Simulation summary

SCAN predicts that TiRhAl5 (P4/mmm, tetragonal) has a volume of 15.8 Å³ per atom.
PET-OMAD-S (machine-learned potential) gives orthorhombic NiGe a volume of 13.1 Å³ per atom. In experiments on it, the volume is 13.40 Å³/atom (diffraction).
OFR2 predicts that ScInPbI6 (P312, trigonal) has a volume of 41.9 Å³ per atom.
MS-PBEl gives ordered In0.5Al0.5P (I-42d, tetragonal) (-1.5% biaxial strain in the (001) plane) a volume of 22.9 Å³ per atom.
r²SCAN+D3(BJ) predicts that ZnGa2ZrN4 (I-4) has a volume of 12.4 Å³ per atom.
HSE06 gives Si2CGe (Pmm2) (-2.25% uniaxial strain along [010]) a volume of 15.2 Å³ per atom.
MACE-MPA-0+D3(BJ) (machine-learned potential) gives HfTi3N4Br4 (Pm, monoclinic) a volume of 17.4 Å³ per atom.
PBEsol gives Y2CN2O2 (P-3m1, trigonal) (-1.5% biaxial strain in the (0001) plane) a volume of 13.4 Å³ per atom.
SevenNet-l3i5 (machine-learned potential) gives VRuCo2 (P4/mmm) a volume of 12.0 Å³ per atom.
r²SCAN+D3(BJ) gives Pt5S3Se5Te2 (P3m1, trigonal) (-3% biaxial strain in the (0001) plane) a volume of 21.1 Å³ per atom.
HSE06+D3(BJ) predicts that SiSe (Cmc21, orthorhombic) has a volume of 23.2 Å³ per atom.
vdW-DF3-opt1 gives PdAl2 (Fm-3m, cubic) a volume of 17.3 Å³ per atom.
r2SCAN gives wurtzite-kesterite Ag2ZnSnS4 a volume of 23.0 Å³ per atom.
r2SCAN predicts that LaTeCl (Pnma, orthorhombic) has a volume of 28.7 Å³ per atom.
r2SCAN predicts that MgCdSc8Zr2 (I4/mmm, tetragonal) (-0.8% biaxial strain in the (110) plane) has a volume of 23.5 Å³ per atom.
r2SCAN predicts that Sc2AuZn (P4/mmm, tetragonal) has a volume of 18.9 Å³ per atom.